Calculated properties

Task: estimate the hybrid DFT (HSE06) result for Eu4H9 (I4/mmm) (remark: the magnetic order is undecided).
Answer: magnetic moment 2.08 μB/atom

Task: estimate the the study of a defect (r²SCAN, against HSE06's band edges) result for Se at the N position in sinoite (disilicon dinitride oxide).
Answer: defect's formation energy in mid-gap, under the growth that favours it 3.50 eV

Q: What does derived from HSE06, and from a hydrogen-like model (on r²SCAN+rVV10's band mass), and from the study of a defect (r²SCAN+rVV10, against HSE06's band edges) give for Al at the Zn position in CdZn4Te4Se (Imm2, no. 44)?
A: The formation energy of ionised Al at the conduction-band bottom is 1.27 eV.

Q: What does DFT (r2SCAN) give for the (110) surface plane of full-Heusler Ru2TiSi?
A: The work function is 4.36 eV.

Task: estimate the the study of a defect in HSE06 (with r²SCAN's lattice and size correction) result for antisite Ti on the Sc sublattice in Sc2TiO5 (Cmc2_1, no. 36).
Answer: defect's donor level by HSE06, below the conduction-band bottom 1.15 eV and defect's deepest level by HSE06, from the nearer band edge 1.15 eV

Task: estimate the DFT (r2SCAN) result for the (1-10) surface plane of Sr4Zr3TiO12 (P-1, no. 2).
Answer: surface energy 1.23 J/m2

Q: What does hybrid DFT (HSE06) give for Sr16TiSn15O48 (I4/m, no. 87)?
A: The computed band gap with spin-orbit coupling is 3.78 eV, the density is 6.34 g/cm³ and the energy above competing phases is 9 meV/atom.

Task: estimate the HSE06 (on a learned potential's structures, which DFT didn't relax again where its forces were small, with any size correction from that potential's own relaxations, and in HSE06's lattice) result for spinel ZnFe2O4 (Fd-3m).
Answer: migration barrier for interstitial H along the easiest path, by HSE06 0.409 eV

Task: estimate the the study of doping limits (r²SCAN+rVV10, against HSE06's band edges) result for RbCuPtSe5 (P2_1/m, no. 11).
Answer: n-type doping limit below the conduction-band bottom 0.94 eV and p-type doping limit above the valence-band top 0.88 eV

Task: estimate the DFT (r2SCAN) result for InTe2 (P-3m1, no. 164).
Answer: shear modulus 12 GPa and Young's modulus 34 GPa

Task: estimate the DFT (r2SCAN) result for scandium dissolved at low concentration in Hf5BN4 (I4/m, no. 87).
Answer: heat of solution of Sc -1.02 eV, heat of solution of Sc at saturation 0.26 eV and change of volume by one atom of Sc -0.6 Å³

Task: estimate the HSE06 with spin-orbit coupling result for InAsSe (Pbam).
Answer: excess of the least direct gap over the band gap by HSE06 with spin-orbit coupling 0.14 eV and narrowing of HSE06's band gap by spin-orbit coupling 0.01 eV

Q: What does the study of a defect (r²SCAN, against HSE06's band edges) give for B at the As position in wurtzite indium(III) arsenide?
A: The defect's formation energy in mid-gap, under the growth that favours it is 2.93 eV.

Task: estimate the DFT (r2SCAN) result for Na5InS4 (P2_1/m, no. 11).
Answer: shear modulus 12 GPa and Young's modulus 30 GPa

Q: What does DFT (r2SCAN) give for the (31-1) surface of Zr4Al2S (C2/m)?
A: The adsorption energy of whole H2 in r2SCAN is -0.33 eV.

Experimentally, Bi2Te3 (R-3m) has a volume of 33.95 Å³/atom (diffraction).
Task: estimate the r²SCAN+rVV10 result for rhombohedral bismuth(III) telluride.
Answer: volume 35.2 Å³/atom

Q: What does r²SCAN+rVV10, against HSE06's band edges give for S at an interstitial site in PdSiSe3 (C2/m, no. 12)?
A: The defect's donor level, below the conduction-band bottom is 1.59 eV, the defect's acceptor level, above the valence-band top is 1.67 eV and the defect's deepest level, from the nearer band edge is 0.24 eV.

Q: What does r²SCAN+rVV10 give for the (211) surface plane of Ta3Al (Pm-3n, no. 223)?
A: The surface energy is 2.53 J/m2.

Experimentally, Y2O2S (P-3m1) has a band gap of 4.7 eV.
Q: What does hybrid DFT (HSE06) give for hexagonal yttrium oxide sulfide?
A: The computed band gap is 4.12 eV.

Task: estimate the DFT (r2SCAN) result for LiCoGa5 (P4/mmm, no. 123).
Answer: magnetic moment 0.00 μB/atom

Task: estimate the r²SCAN+rVV10 result for Cd2TeS (I-42d, no. 122).
Answer: magnetic moment 0.00 μB/atom

Task: estimate the DFT (r2SCAN) result for Ga24ReB7N32 (P1, no. 1).
Answer: bulk modulus 204 GPa

In the lab, Cu2Pd3Se4 (P21/c) shows a density of 8.02 g/cm³ (jagueite, natural, slightly Ag-bearing, X-ray density).
Q: What does r²SCAN+rVV10 give for Cu2Pd3Se4 (P2_1/c, no. 14)?
A: The density is 8.11 g/cm³, the energy above competing phases is 13 meV/atom, the cohesive energy is 3.89 eV/atom and the states at Fermi level is 0.16 per eV per atom.

Q: What does DFT (r2SCAN) give for Mn2Co3Al (P-3m1, no. 164)?
A: The density is 7.63 g/cm³, the energy above competing phases is 38 meV/atom, the cohesive energy is 4.31 eV/atom and the states at Fermi level is 0.82 per eV per atom.